Computed values

PBE run on Zr4Al3C6 (#160), He interstitial defect finished: single-atom helium binding energy in the host = -2.17 eV, ΔV_rel(He_i) = 3.7 Å3, change in total magnetization of the cell upon insertion of one He atom = 0.00 Bohr magnetons
PBE run on Sc2Hf2HO (P-4m2) finished: computed electronic band gap = 0.0 eV
r2SCAN+rVV10 run on YH (P42/mmc), (101) surface finished: E_vac − EF = 3.3 eV
r2SCAN run on Pd8In2Po (P4/mmm) finished: magnetic moment = 0.0 μB per atom
r2SCAN run on Cu3Au-type Pt3Zn finished: enthalpy of formation = -0.4 eV/atom
PBE run on Ni2Si (#139) finished: enthalpy of formation = -0.4 eV/atom; vs experimental value: Ni2Si (orthorhombic, Pnma): formation enthalpy -34.1 kcal/mol (298 K)
r2SCAN run on Ca2AlNbO6 (#14) finished: density = 4.44 g/cc, formation energy ΔEcp relative to the most competing phases = -26 meV/atom, cohesive energy = 6.41 eV/atom
r2SCAN run on ErScOS2 (P4/nmm), (001) surface finished: specific surface energy = 0.5 J/m²
r2SCAN run on Li4MoO5 (#2) finished: high-frequency dielectric constant ε∞ (r2SCAN) = 3.98
r2SCAN run on Heusler UAu2In finished: enthalpy of formation = -0.5 eV/atom
r2SCAN+rVV10 run on ScAlCO (R-3m) finished: magnetic moment = 0.0 μB per atom
r2SCAN run on La3Pd4Zn4 (#71) finished: enthalpy of formation = -0.7 eV/atom
r2SCAN run on SrCdF4 (#123) finished: density = 5.25 g/cc, cohesive energy = 4.41 eV/atom
a hybrid's calculation of manganese's light (HSE06 ΔSCF on r2SCAN+U's structure, scaled to measurement) run on Mg(BF4)2 (#164) finished: photon energy of Mn(II) emission = 2.38 eV
HSE06 run on SrZn2As2 (#164) finished: computed smallest direct gap = 1.15 eV
the free ion's multiplets run on CeOSe (#129) finished: free-ion μ_eff of the f ion at 300 K = 2.6 Bohr magnetons
HSE06 run on Ba2TeF2 (#164) finished: computed smallest direct gap = 3.07 eV
r2SCAN run on HfPt3(0001) slab (#194) finished: E_vac − EF = 5.1 eV
r2SCAN+rVV10 run on La5Sb3Br(10-11) slab (#193) finished: specific surface energy = 1.0 J/m²
r2SCAN run on Nd2NiRhC4 (#25) finished: enthalpy of formation = -0.4 eV/atom
VASP (HSE06 single points, Freysoldt) run on polar HfO2 with an O3c vacancy next to Ti (Δμ(O) = −4 eV) finished: trap depth of the first electron = 2.88 eV, E_rel (first electron) = 0.960 eV, binding energy E_bind = 0.463 eV
Our DFT code (r2SCAN, Freysoldt) run on Sn in Al28Ga20N48 at +1% strain finished: ε(+/−) depth = -0.100 eV, defect correlation energy U = 0.291 eV
r2SCAN+rVV10 run on Cu2SiSe3 (#9) finished: enthalpy of formation = -0.3 eV/atom
PBEsol run on (2/3 CN + 1/3 Br)/3C-SiC(111) (Si face, ε = −2.3%) (remark: counted from the hydrogen-terminated face) finished: change in surface stress (Δf) = -4.75 N/m
PBE electron-phonon scattering with PBE bands corrected to HSE06, in an energy-diffusion equation run on 20 µm of 3C-C, doped to 2e15 cm⁻³ finished: v_drift of electrons at breakdown = 1.79 10⁷ cm/s
r2SCAN+rVV10 run on BaCd2P2 (P-3m1) finished: magnetic moment = 0.0 μB per atom
HSE (25% exact exchange in Si, 33% in Ge) run on Ge with 35% Si, doped with 10^19.4 cm⁻³ Ga, grown at 850 °C with 10^−1.5 bar of hydrogen, annealed at 650 °C finished: acceptor ionisation energy = 0.0244 eV
r2SCAN run on NaPaIr2 (Fm-3m) finished: average volume per atom = 18 Å³ per atom
HSE06+D3 run on CaPbHg3Cl12 (#5) finished: average volume per atom = 28 Å³ per atom
HSE06 run on SnTeO5 (#14) finished: computed electronic band gap = 2.3 eV
r2SCAN+rVV10 run on Ba11Te3S6F4 (#166) finished: magnetic moment = 0.0 μB per atom
r2SCAN+rVV10 run on CsC6 (#166) finished: average volume per atom = 13 Å³ per atom